Calculated properties

crystal; symmetry; method; average volume per atom [Å³/atom]; measured
Sr4GaSn; No. 15; r2SCAN; 40.5; -
RbKReH9; No. 62; r2SCAN; 13.0; -
HfMn2Pd9; No. 123; r2SCAN; 15.2; -
Ta5Co4P4; I4/m; r2SCAN; 13.1; -
Ba3NpZr2O9; No. 164; r2SCAN; 15.7; -
NaSn2MoF8; No. 2; r2SCAN+U; 16.5; -
Ca2Pd5Al2Sn; P4/mbm; r2SCAN; 18.3; -
Hg2AsBr; No. 51; r2SCAN+rVV10; 29.9; -
NaNpP2O7; No. 5; r2SCAN; 14.0; -
Ra4SnI4; No. 12; r2SCAN+rVV10; 49.4; -
weberite Na2NiCrF7; -; r2SCAN+U; 12.3; volume = 12.37 Å³/atom (diffraction)
CaIn2ZrO6; No. 146; r2SCAN; 13.2; -
CeGd3S6; No. 11; r2SCAN; 24.5; -
K3Pb2NpS6; No. 12; r2SCAN+rVV10; 27.2; -
Sr2CuUO6; No. 12; r2SCAN; 14.1; -
Cu3FeO6; No. 65; r2SCAN+U; 9.8; -